DFT results

AlGeO3 [P-31m], temperature: 300 by HSE06 -> κL along c at 300 K (HSE06, phonon BTE) 33.10 W/m·K, increase in lattice thermal conductivity on isotopic purification at 300 K (HSE06) 3.8 %
ZnBeTe2 [P3m1], temperature: 300 by HSE06 -> κL along c at 300 K (HSE06, phonon BTE) 8.74 W/m·K, increase in lattice thermal conductivity on isotopic purification at 300 K (HSE06) 9.2 %
LiBa3CeMgCd4As7 [R3m], temperature: 300 by HSE06 -> κL along c at 300 K (HSE06, phonon BTE) 1.59 W/m·K
NaLiBaGa2O2N2 [P2/m], temperature: 300 by HSE06 -> κL along c at 300 K (HSE06, phonon BTE) 3.26 W/m·K
Al7Sn2GeSiSb7 [P3m1], temperature: 300 by HSE06 -> κL along c at 300 K (HSE06, phonon BTE) 30.65 W/m·K
AgInSi2AsP3 [P1], temperature: 300, grain: 50 by HSE06 -> κL along c at 300 K (HSE06, phonon BTE) 9.65 W/m·K, HSE06 lattice thermal conductivity for 50 nm grains normalized to the bulk value at 300 K 25 %
ordered W0.25Mo0.75S2 [P6_3/mmc], temperature: 300 by HSE06+D3 -> κL along c at 300 K (HSE06, phonon BTE) 7.13 W/m·K
Rb2Si2O5 [C2/c], temperature: 300 by HSE06 -> κL along c at 300 K (HSE06, phonon BTE) 0.48 W/m·K
Y4Ni3ZrO14 [R-3m], temperature: 300 by HSE06 -> κL along c at 300 K (HSE06, phonon BTE) 3.24 W/m·K
CdRh2S4 [Fd-3m], temperature: 300, grain: 50 by HSE06 -> κL along c at 300 K (HSE06, phonon BTE) 21.20 W/m·K, HSE06 lattice thermal conductivity for 50 nm grains normalized to the bulk value at 300 K 31 %
TiGeO4 [P2/c], temperature: 300 by HSE06 -> κL along c at 300 K (HSE06, phonon BTE) 12.38 W/m·K
TaPtAl [F-43m], temperature: 300 by HSE06 -> κL along c at 300 K (HSE06, phonon BTE) 62.39 W/m·K
Co4Ga2O9 [P-3c1], temperature: 300 by HSE06 -> κL along c at 300 K (HSE06, phonon BTE) 27.77 W/m·K
AlWO4 [C2/m], temperature: 300 by HSE06 -> κL along c at 300 K (HSE06, phonon BTE) 26.59 W/m·K
ordered LuI0.5Br2.5 [Fdd2], temperature: 300 by HSE06 -> κL along c at 300 K (HSE06, phonon BTE) 0.32 W/m·K
zinc-blende ZnSe [F-43m], temperature: 300, grain: 20 by HSE06 -> κL along c at 300 K (HSE06, phonon BTE) 19.24 W/m·K; vs observed: thermal conductivity = 0.19 W/(cm K) (300 K, lattice part)
NbReS4 [Pmma], temperature: 300 by HSE06+D3 -> κL along c at 300 K (HSE06, phonon BTE) 78.32 W/m·K
Zn2WMo2O8 [Cmc2_1], temperature: 300 by HSE06 -> κL along c at 300 K (HSE06, phonon BTE) 6.23 W/m·K
CuBe2AlO4 [P-3m1], temperature: 300 by HSE06 -> κL along c at 300 K (HSE06, phonon BTE) 55.56 W/m·K
NaAlSi3As2 [R3m], temperature: 300 by HSE06 -> κL along c at 300 K (HSE06, phonon BTE) 1.77 W/m·K
Al2GeTe [I-42d], temperature: 300 by HSE06 -> κL along c at 300 K (HSE06, phonon BTE) 21.61 W/m·K
BaSnIr2O6 [P6_3/m], temperature: 300 by HSE06 -> κL along c at 300 K (HSE06, phonon BTE) 5.22 W/m·K
layered LiCoO2, temperature: 300 by HSE06 -> κL along c at 300 K (HSE06, phonon BTE) 7.58 W/m·K; vs observed: thermal conductivity = 4 W/(m K) (polycrystal, 280 K, steady-state)
PtGa2O5 [C2/m], temperature: 300 by HSE06 -> κL along c at 300 K (HSE06, phonon BTE) 15.11 W/m·K